With LDA, we obtain for a nanosheet of SnPtSe4 a valence band maximum below the vacuum level of 5.68 eV.
Calculations on wurtzite gallium mononitride [P6_3mc] with PET-OMat-S+D3(BJ) (machine-learned potential) yield a stiffness matrix element C44 of 99.99 GPa, a VRH Poisson's ratio of 0.228, an empirically estimated Vickers hardness of 17.44 GPa, a polycrystalline longitudinal sound velocity of 7.373 km/s, a S-wave velocity of the polycrystalline material of 4.374 km/s and an elastic-constant Debye temperature T_D of 638.7 K. In the lab, it shows a C44 of 101 GPa (wurtzite), a Poisson's ratio of 0.23 (biaxial strain, survey of literature data, x-ray lattice strain), a Knoop hardness of 10.8 GPa (wurtzite, 300 K), a longitudinal speed of sound of 7.799 km/s (single crystal, average of measured single-crystal elastic constants), a transverse speed of sound of 4.44 km/s (from the single-crystal elastic constants) and a Debye temperature of 600 K (298 K).